First-principles data

TaW3S6Te2 [#156], uniaxial [1-100] strain of +1.5%; DFT-r2SCAN (remark: doubtful); density of states within about 0.4 eV of the Fermi energy 0.232 states/eV per atom
Sn4S4Se3Te [#156]; PBE+D3(BJ); cell length a 3.772 Å; lattice parameter c 23.96 Å; ρ_calc 5.442 g/cc; mean nearest-neighbour distance 2.673 Å; shortest center-to-vertex distance in the Se coordination polyhedron 2.706 Å; maximum first-shell Se–neighbour separation r_max 2.721 Å
NaCl-type SnS, +2% isotropic strain within the (001) plane; DFT-PBEsol; ρ_calc 5.133 g/cc; mean nearest-neighbour distance 2.855 Å; shortest center-to-vertex distance in the S coordination polyhedron 2.855 Å; maximum first-shell S–neighbour separation r_max 2.923 Å; strain component in the direction normal to (001) -0.372 % [measured: unstrained SnS (orthorhombic, Pnma): density = 5.22 g/cm³ (298 K)]
As3N5 [#44], -2.4% isotropic strain within the (100) plane; r²SCAN+rVV10; CBM effective mass 0.24 m₀
NaFeSn2O6 [#15]; LAK (remark: not the ground state); magnetic moment per atom 0.50 μB/atom
Heusler Co2FeIn [Fm-3m]; DFT-PBE; formation enthalpy 0.07 eV/atom
W2CoPt [#25], under an applied pressure of 8 GPa; DFT-r2SCAN; atomic volume 13.9 Å³ per atom
ordered In0.5Ga0.5Sb [#156], [0001] axis strained by -4.5%, remaining dimensions unchanged; DFT-PBEsol; mean nearest-neighbour distance 2.652 Å; shortest center-to-vertex distance in the Sb coordination polyhedron 2.599 Å; maximum first-shell Sb–neighbour separation r_max 2.753 Å
Co3InN [#221]; SevenNet-l3i5 (machine-learned potential); atomic volume 11.4 Å³ per atom
HfAuGa [P-6m2], +3% biaxial strain in the (0001) plane; PET-OMat-S (machine-learned potential) (remark: doubtful); atomic volume 18.4 Å³ per atom
MgNiO2 [#166]; DFT-r2SCAN; max. atomic spin moment ms 1.618 μ_B
In2PSb [P3m1], on the lattice of In2AsSb; DFT-r2SCAN; mean nearest-neighbour distance 2.675 Å; average distance from the P site to its 4 nearest neighbors 2.671 Å
W2MoO9 [#164]; CHGNet 0.3.0 (machine-learned potential); minimum optical phonon frequency ω_min at the Γ point (imaginary modes negative) -202.3 1/cm
vacancy-ordered double perovskite Cs2SnCl6 [#225], (110)-plane biaxial strain: -3%, cell clamped out of plane; PET-OMAD-S (machine-learned potential) (remark: without LO-TO splitting); highest phonon wavenumber at q = 0 (without LO–TO splitting) 300 1/cm [measured: unstrained Cs2SnCl6 (vacancy-ordered double perovskite, Fm-3m): highest zone-centre phonon = 308 cm⁻¹ (powder, Raman spectroscopy)]
SnPbZr2O6 [#25], uniaxial [010] strain of +1.5%; SevenNet-l3i5 (machine-learned potential); atomic volume 15.2 Å³ per atom
Cd3SeTe2 [#119]; DFT-r2SCAN; calculated band gap 1.01 eV
ordered Sn0.5Si0.5O2 [#46]; DFT-r2SCAN; CBM effective mass 0.75 m₀
Pb2Zr2N3F3 [#47]; DFT-r2SCAN; atomic volume 15.1 Å³ per atom
BaSrTi2O6 [#44], (010)-plane biaxial strain: +3.6%, cell clamped out of plane; rigid-ion Morse (force field) (remark: doubtful); E_strained − E_unstrained 32.62 meV atom⁻¹; mean biaxial stress (tension positive) 10.58 GPa
Al3PAsSb [#156]; DFT-PBE; shear sound speed (polycrystalline) 3.267 km/s; Debye characteristic temperature from elastic data 371.1 K
ordered Sn0.2Si0.3Ge0.5 [#160], uniaxial [0001] strain of -1.5%; PET-OMAD-S (machine-learned potential); E_strained − E_unstrained 1.669 meV atom⁻¹; applied uniaxial stress (σ > 0 for tension) -1.476 GPa
ordered GaSe0.75S0.25 [#156]; HSE06@PBE; calculated band gap 1.87 eV
GdRuB4 [#55]; PBE+U; formation enthalpy -0.58 eV/atom
PdNiSi2 [#99]; RPBE; formation enthalpy -0.39 eV/atom
GeSi3 [R3m], +4.5% biaxial strain in the (0001) plane; Tersoff (force field); minimum optical phonon frequency ω_min at the Γ point (imaginary modes negative) 133.0 1/cm
CuCr2O4 [Fd-3m]; DFT-HSE06; calculated band gap 0.00 eV
ordered Hf0.5Ti0.5O2 [#31], under an applied pressure of 2 GPa; DFT-PBE; harmonic average of the effective mass of holes over crystal directions 2.087 m₀
PbGeO2 [P4/nmm]; DFT (LDA); calculated direct gap Eg,dir 1.442 eV
La3Ru4Fe4B6 [#42], +1.5% [010]/[100] shear strain; PET-OMat-S (machine-learned potential); E_strained − E_unstrained 0.533 meV atom⁻¹; shear stress component 0.844 GPa
SbAl3P3As [#25]; MACE-MPA-0 (machine-learned potential); formation enthalpy -0.32 eV/atom
MgCu2Se2 [P-4m2], +1% uniaxial strain along [100], other dimensions held; DFT-PBEsol; E_strained − E_unstrained 0.623 meV atom⁻¹; applied uniaxial stress (σ > 0 for tension) 1.036 GPa
IrInAs [#216]; PET-MAD-S 1.6 (machine-learned potential); minimum optical phonon frequency ω_min at the Γ point (imaginary modes negative) 116.6 1/cm